Computed values

GaAlN2 (space group Pmc21), (010) surface, 10.9 Å film by PBE0@PBE -> E_vac − E_CBM 2.79 eV
trigonal ZnCd2S2Se (space group #156) by Stillinger-Weber (force field) -> volume 24.0 Å^3/atom
2H beta-GaSe, isolated sheet, 2 layers by GLLB-SC -> calculated minimum vertical band gap 2.553 eV [experiment: bulk GaSe (P63/mmc): smallest direct gap 1.97 eV (powder, diffuse reflectance)]
orthorhombic MoW5(010) slab (space group #65), 6.8 Å film by rSCAN -> WF 4.98 eV
tetragonal Ni2Fe3(110) slab (space group #139), 7.1 Å film by DFT (PBEsol) -> WF 4.59 eV
trigonal WNbS4 (space group #164) by PBE+D3(BJ) (remark: doubtful) -> density of states N(E) averaged over approximately EF ± 0.4 eV 0.350 states/eV per atom
InGa3Al2As6 (space group P3m1), neutral Al interstitial, 36-atom cell by DFT (PBE) -> maximum change in position of a host atom 2.262 angstrom
tetragonal CuTh2(101) slab (space group #140), 4.4 Å film by DFT (r2SCAN) (remark: doubtful: the k-mesh, or the interpolation on it, may be too coarse) -> WF 3.11 eV
Sc4Ti3O12 (space group R-3) by hybrid DFT (HSE06) -> calculated band gap Eg 4.18 eV
cubic NiNbSi (space group #216) by DFT (PBE) -> volume 15.2 Å^3/atom
monoclinic BiSbTe3 (space group #10), isolated sheet, 3 layers by PBE+D3(BJ) (remark: doubtful) -> cleavage energy 0.42 J/m2
PdNi (space group C2/m), Ag substituting for Ni, 12.5% Ag by DFT (PBEsol) -> cell parameter a 8.802 angstrom, lattice parameter b 2.684 angstrom, lattice parameter c 4.507 angstrom, ⟨dNN⟩ (dopant site, 12-fold coordination) 2.661 angstrom, change in cell volume per atom 3.083 %
monoclinic ordered W0.5Mo0.5Se2 (space group #8), isolated sheet, 2 layers by HSE06@PBE -> E_vac − E_CBM 3.48 eV
orthorhombic PdPtGe2 (space group #31) by DFT (PBE) -> cell parameter a 3.694 angstrom, lattice parameter b 5.815 angstrom, lattice parameter c 6.235 angstrom
cubic VLi6Br8 (space group #225) by PET-OMat-S (machine-learned potential) -> volume 22.3 Å^3/atom
rhombohedral AlGaPSb (space group #160), As atom occupying a P lattice site (As_P), 1 in 7 by PET-MAD-S 1.6 (machine-learned potential) -> ΔE_sub -0.07 eV
monoclinic Fe2CaSi4O12 (space group #5) by r2SCAN+rVV10 (remark: not the ground state) -> largest atomic spin magnetic moment 3.985 Bohr magnetons
rhombohedral Al6Ag(11-20) slab (space group #148), 11.3 Å film by revPBE (remark: doubtful: it includes the strain energy of another functional's geometry) -> surface energy σ 0.79 J/m2
orthorhombic Zn2CdS2Se (space group #44), Br atom occupying a Se lattice site (Br_Se), 1 in 5 by DFT (PBE) -> calculated maximum gap around the Fermi energy 1.113 eV, calculated highest occupied to lowest unoccupied eigenvalue gap 0.000 eV
cubic CdO(110) slab (space group #225), 6.7 Å film by WC -> calculated band gap Eg 0.00 eV [experiment: bulk CdO (Fm-3m): optical gap 2.2 eV]
ZrS2, As substituting for S in a sheet, under +1% of biaxial strain in its plane, 12.5% As by DFT (PBE) (remark: doubtful: the moment doesn't fit the electron count, so bands are partly filled on this k-mesh) -> calculated maximum gap around the Fermi energy 0.550 eV, calculated highest occupied to lowest unoccupied eigenvalue gap 0.000 eV
trigonal Nb2CN (space group #164), neutral C antisite on the N site (C_N), 36-atom cell by DFT (PBEsol) -> mean outward NN displacement Δr around the defect -0.008 angstrom, maximum change in position of a host atom 0.018 angstrom
orthorhombic HfTi2CN2 (space group #71) by DFT (PBEsol) -> formation energy per atom -1.63 eV/atom
EuO, (110) film, about 9 Å thick, with Gd for the outermost Eu by DFT (PBEsol) -> magnetic moment 3.55 μ_B/atom
cubic perovskite NiKF3 by DFT (r2SCAN) -> largest atomic spin magnetic moment 1.800 Bohr magnetons [experiment: ordered moment 2.2 μB (perovskite, for Ni)]
TiPdSi2 (space group Pmn21), (100) surface, 7.8 Å film by DFT (PBE) -> average nearest-neighbour interatomic distance 2.502 angstrom, distance between the top and bottom atomic planes of the slab 6.121 angstrom, smallest interatomic separation 2.430 angstrom
trigonal ordered InSe0.5S0.5 (space group #156), isolated sheet, 2 layers by PBE+D3(BJ) -> average nearest-neighbour interatomic distance 2.593 angstrom, vertical height h between the lowest and highest atoms 13.38 angstrom, average spacing between adjacent layers 8.020 angstrom
tetragonal AlGaBiInSb4 (space group #82) by DFT-LDA -> formation energy per atom 0.04 eV/atom
trigonal Hg3Cd3S3TeSe2 (space group #157) by Stillinger-Weber (force field) -> volume 27.3 Å^3/atom
hexagonal PdTiGe(10-10) slab (space group #189), 9.6 Å film by DFT (PBE) -> density of states N(E) averaged over approximately EF ± 0.2 eV 0.908 states/eV per atom
hexagonal ZnNa6Se4 (space group #186) by DFT (r2SCAN) -> cell parameter a 9.261 angstrom, lattice parameter c 7.143 angstrom, D_calc 3.250 g/cm^3, average nearest-neighbour interatomic distance 2.695 angstrom, ⟨dNN⟩ for Se 2.475 angstrom [experiment: a = 9.311 Å (300 K, powder XRD)]
orthorhombic MoW2Si6(001) slab (space group #21), 19.8 Å film by MACE-MPA-0+D3(BJ) (machine-learned potential) -> surface energy σ 2.59 J/m2